Computed values

| crystal | symmetry | system | functional | remark | result | experiment |
|---|---|---|---|---|---|---|
| rhombohedral Mg2Cd3Se5 | R-3m | [1-100], [11-20] shear strain component = +1.8% | HSE06 | - | lowest zone-center optical phonon frequency (negative if imaginary) 36.89 cm-1 | - |
| orthorhombic HfZrBi2S2 | Imm2 | - | r²SCAN+SOC | - | N(E) within ~0.2 eV of EF 0.249 states/eV per atom | - |
| monoclinic NiPtPd8Bi2 | C2/m | under an applied pressure of 1.5 GPa | vdW-DF3-opt2 | - | N(E) within ~0.4 eV of EF 0.885 states/eV per atom | - |
| hexagonal Ir3Ni | P-6m2 | - | LDA | - | cell volume per atom 13.2 Å³ per atom | - |
| MoAs2 | P63/mmc | - | r²SCAN-L | - | cell volume per atom 19.4 Å³ per atom | MoAs2 (C2): volume = 16.77 Å³/atom (diffraction) |
| tetragonal YScCu2 | P4/mmm | - | r2SCAN | - | ρ0λ within the basal plane 10.41 10⁻¹⁶ Ω m²; out-of-plane (c-axis) ρλ product 14.44 10⁻¹⁶ Ω m² | - |
| tetragonal Fr2PIBr4 | I4mm | - | PET-MAD-S 1.6 (machine-learned potential) | - | cell volume per atom 40.7 Å³ per atom | - |
| tetragonal Hf3Te2 | I4/mmm | - | r²SCAN+rVV10 | doubtful: it includes the strain energy of another functional's geometry | E_form -0.70 eV per atom | - |
| rhombohedral LaPd2Al | R-3m | - | HSE06 | - | N(E) within ~0.2 eV of EF 0.515 states/eV per atom; avg. Fermi velocity vF 6.471 10⁵ m/s; GH 29.82 GPa; polycrystalline Young's modulus (Hill) 80.36 GPa; C11 145.6 GPa; C12 72.97 GPa | - |
| rhombohedral MoRu4Co | R3 | (0001) plane strained biaxially by +1.6%, remaining dimensions unchanged | vdW-DF2 | - | theoretical Eg 0.00 eV | - |
| monoclinic NbV3Pd8 | C2/m | - | BEEF-vdW | - | cell volume per atom 15.1 Å³ per atom | - |
| L12 HfPt3 | Pm-3m | -2.25% (001) biaxial strain | r²SCAN+D3(BJ)-ATM+SOC | - | cell volume per atom 15.6 Å³ per atom | unstrained HfPt3 (P63/mmc): volume = 15.83 Å³/atom (diffraction) |